Calculated properties

crystal; space group; case; method; remark; result; expt.
ruthenium monosilicide; P6₃/mmc, no. 194; at 4.5 gigapascals; PBEsol; -; calculated energy band gap 0.00 eV; RuSi (P213) at ambient pressure: band gap 0.26 eV (electrical transport)
tungstia; P4̄2₁m, no. 113; -1% biaxial strain parallel to (001); PBE; doubtful; direction-averaged hole mass m_h (harmonic mean) 1.670 m0; -
Sn₃S₅Se; P3m1, no. 156; +1.5% biaxial strain parallel to (0001); PBE0@PBE; -; calculated lowest direct bandgap 2.544 eV; -
HfSiC₂; P3m1, no. 156; -; PBEsol; doubtful; electron band mass 0.61 m0; -
GaAl₅As₆; Cm, no. 8; uniaxial [100] strain of +2%; HSE06@PBE; -; calculated lowest direct bandgap 1.699 eV; -
aluminium nitride; -; uniaxial [112̄0] strain of -0.75%; PBEsol; -; "length of lattice vector a 3.113 Å; lattice parameter c 4.991 Å; density 3.265 g/cm^3; mean NN distance 1.888 Å; minimum first-shell distance around Al 1.888 Å; d_max from Al to its first coordination shell 1.903 Å"; "unstrained AlN (P63mc): a = 3.112, c = 4.982 Å (300 K); unstrained AlN (wurtzite, P63mc): density 3.26 g/cm³ (300 K)"
YPt₃B; R3̄m, no. 166; -; PBEsol; -; Debye temperature from elastic wave velocities 234.3 K; -
Sn₂Ge₃Si₃; P3m1, no. 156; at 2 gigapascals; PBEsol; without LO-TO splitting; highest optical phonon frequency at Γ 417 cm-1; -